Computed values

DFT-PBEsol run on NbV₄W in F-43m finished: average volume per atom = 14.3 Å3/atom
HISS run on stannite-type Cu₂ZnGeTe₄, -3% uniaxial strain along [110] finished: average volume per atom = 26.7 Å3/atom
hybrid DFT (HSE06) run on Ba3MgO in Pm-3m finished: average volume per atom = 35.1 Å3/atom
OFR2 run on In2Al2N3As in Pm finished: average volume per atom = 15.4 Å3/atom
MACE-MPA-0 (machine-learned potential) run on BaNi₂Si₂ in C2/m finished: average volume per atom = 20.2 Å3/atom; vs measured: BaNi2Si2 (Cmcm): volume 19.70 Å³/atom (diffraction)
rev-vdW-DF2 run on 1T-TaSe₂ in P-3m1, +1% uniaxial strain along [1-100] finished: average volume per atom = 22.3 Å3/atom; vs measured: unstrained TaSe2 (P63/mmc): volume 21.75 Å³/atom (diffraction)
PET-MAD-S 1.6+D3(BJ) (machine-learned potential) run on Hg₃ZnTe₄ in Pm, -2.4% uniaxial strain along [100] finished: average volume per atom = 32.7 Å3/atom
optB88-vdW run on Sc₂Zr₃N₄ in P-3m1 finished: average volume per atom = 13.2 Å3/atom
DFT-PBEsol run on MnFe₇N₂ in I4/mmm (remark: not the ground state; doubtful: two programs disagree under PBEsol) finished: average volume per atom = 10.1 Å3/atom
SevenNet-0 (machine-learned potential) run on NaCuHgSnSe₄ in I-4, -1.2% biaxial strain in the (110) plane finished: average volume per atom = 28.3 Å3/atom
DFT-PBEsol run on K₄H₂ClBr in P2/m finished: average volume per atom = 27.7 Å3/atom
DFT (LDA) run on AgAlSe₂ in P3m1, -1% biaxial strain in the (0001) plane finished: average volume per atom = 20.1 Å3/atom; vs measured: unstrained AgAlSe2 (I-42d): volume 23.83 Å³/atom (diffraction)
DFT-PBEsol run on Li₂SnO₃ in Cmmm, +1.2% uniaxial strain along [100] finished: average volume per atom = 10.5 Å3/atom
MS0 run on Cu₂InScO₄ in P2/m finished: average volume per atom = 13.4 Å3/atom
DFT-PBEsol run on CdMg₃S₃Se in R3m finished: average volume per atom = 23.9 Å3/atom
DFT (LDA) run on CsH₂I in Pmmn, +0.8% biaxial strain in the (001) plane finished: average volume per atom = 27.7 Å3/atom
DFT (LDA) run on Sc3Se2S in Immm, -1% uniaxial strain along [001] finished: average volume per atom = 18.4 Å3/atom
r2SCAN-L run on Cs₂ZnCl₂Br₂ in I4/mmm finished: average volume per atom = 32.8 Å3/atom
PET-OMat-S (machine-learned potential) run on RuNi₃ in I4/mmm finished: average volume per atom = 11.5 Å3/atom
DFT (r2SCAN) run on In₂Al₃As₃P₂ in R3m finished: average volume per atom = 24.0 Å3/atom
Stillinger-Weber (force field) run on Zn4S3Se in P-4m2, at 4 GPa finished: average volume per atom = 19.8 Å3/atom
DFT (LDA) run on Ti₆AlIn₂N₃ in C2/m finished: average volume per atom = 13.3 Å3/atom
DFT (r2SCAN) run on MgZn₆O₇ in R3m finished: average volume per atom = 11.8 Å3/atom
mBEEF run on Al in Pm-3n finished: average volume per atom = 16.5 Å3/atom; vs measured: Al (Fm-3m): volume 16.60 Å³/atom (diffraction)
HSE12s run on Ta5In3 in Cmmm finished: average volume per atom = 19.0 Å3/atom
HISS run on Pb2CaSbBr2Cl in P4/mmm finished: average volume per atom = 34.1 Å3/atom
DFT (r2SCAN) run on Rb₂CaZnF₆ in Fm-3m finished: average volume per atom = 15.7 Å3/atom
DFT-PBEsol run on CuGa₃P₂Se₂ in P-4m2 finished: average volume per atom = 20.8 Å3/atom
DFT (r2SCAN) run on Sr₂PdPtAs₂ in Pc finished: average volume per atom = 23.3 Å3/atom
optB88-vdW run on Pt₂CuAl in P4/mmm finished: average volume per atom = 14.2 Å3/atom
DFT (r2SCAN) run on As3AlN3P in P3m1 finished: average volume per atom = 17.7 Å3/atom
DFT (r2SCAN) run on HfPt₂ in Cmcm finished: average volume per atom = 17.1 Å3/atom